Calculated properties

According to OFR2, orthorhombic Zn3Ba2S5 in Cmmm, no. 65 has a volume per atom of 25 Å^3/atom. At the HSE12s level, hexagonal SnRe3Ge2 in P6/mmm, no. 191 shows a lowest optical phonon frequency at Γ (imaginary shown as negative) of -103.2 cm⁻¹. According to evGW@r2SCAN, tetragonal MgTe in P4_2/mnm, no. 136 (at a pressure of 4 GPa) (remark: doubtful: the result may have an error that comes from the set-up or the analysis) has a calculated smallest valence-to-conduction band gap at the same k-point of 1.577 eV. Experiment gives MgTe (F-43m) at ambient pressure a band gap of 3.6 eV. At the SevenNet-0 (machine-learned potential) level, monoclinic AlCdSiN3 in P2_1, no. 4 (under biaxial strain of -1.5% in the (100) plane) shows a lowest optical phonon frequency at Γ (imaginary shown as negative) of 107.6 cm⁻¹. At the GAM level, orthorhombic TiZr2HfN4 in Pmm2, no. 25 shows a volume per atom of 12 Å^3/atom. At the DFT-r2SCAN level, rhombohedral AuNa3Se2 in R-3c, no. 167 shows a hole effective mass (harmonic mean over directions) of 1.039 m0. According to PET-OMat-S (machine-learned potential), Hf3Ti3Fe4Ni2 in I4/mmm has a bulk modulus of 156 GPa. According to HSE12, ZnMoN2 in P63/mmc has a calculated smallest valence-to-conduction band gap at the same k-point of 2.642 eV.